First-principles data

According to r²SCAN+rVV10, HfVS4 (space group P-3m1) (+2% biaxial strain in the (0001) plane) has a total magnetic moment per atom of 0.18 μB per atom.
At the r²SCAN level, cubic perovskite BaCrO3 (space group Pm-3m) (remark: not the ground state) shows a total magnetic moment per atom of 0.40 μB per atom.
According to PBE+U, Co$_{3}$Li$_{2}$Na$_{4}$O$_{6}$ (space group C2/c) has a total magnetic moment per atom of 0.00 μB per atom.
At the WC level, L10 FePd (space group P4/mmm) (at 1.5 GPa) shows a total magnetic moment per atom of 1.65 μB per atom. In the lab, Fe0.5Pd0.5 (alloy, Fm-3m) at ambient pressure shows a saturation moment per atom of 1.586 μB.
At the DFT-LDA level, Mn$_{2}$Zr Laves phase (FM) shows a total magnetic moment per atom of 0.00 μB per atom.
According to GGA-PBE, layered perovskite Sr2RuO4 (space group I4/mmm) (+3% biaxial strain in the (100) plane, other dimensions held) (remark: doubtful) has a total magnetic moment per atom of 0.10 μB per atom.
At the DFT-LDA level, MnCdTe$_{2}$ (space group R3m) (remark: not the ground state) shows a total magnetic moment per atom of 1.25 μB per atom.
According to DFT-LDA, VGe$_{3}$ (space group Pm-3n) has a total magnetic moment per atom of 0.38 μB per atom.
At the LDA (VWN) level, Mn$_{3}$Ge (space group P6$_{3}$/mmc) shows a total magnetic moment per atom of 1.08 μB per atom. In the lab, Mn3Ge (D0_22, I4/mmm) shows a saturation moment per atom of 0.23 μB (298 K, composition Mn3.4Ge).
At the GGA-PBE level, ZrV (space group Pm-3m) (-1.2% strain applied along the [001] axis) shows a total magnetic moment per atom of 0.00 μB per atom.
At the GGA-PBE level, Mo3CoBC2 (space group Cmcm) shows a total magnetic moment per atom of 0.00 μB per atom.
At the TPSS level, pyrochlore Mn$_{2}$Y$_{2}$O$_{7}$ (FM) shows a total magnetic moment per atom of 0.55 μB per atom. Experiment gives Mn2Y2O7 (Fd-3m) a saturation moment per atom of 0.4818 μB (powder, 5 K, magnetization versus field).
At the PBE+U level, Co$_{2}$Mn$_{5}$BiO$_{12}$ (space group C2/m) shows a total magnetic moment per atom of 1.20 μB per atom.
According to LAK, RuSrBaO$_{4}$ (space group I4mm) has a total magnetic moment per atom of 0.29 μB per atom.
At the PBE+U level, MoGdSr$_{2}$O$_{6}$ (space group P2$_{1}$/c) shows a total magnetic moment per atom of 0.80 μB per atom.
At the GGA-PBEsol level, Fe2Ni (space group Cmmm) shows a total magnetic moment per atom of 1.97 μB per atom.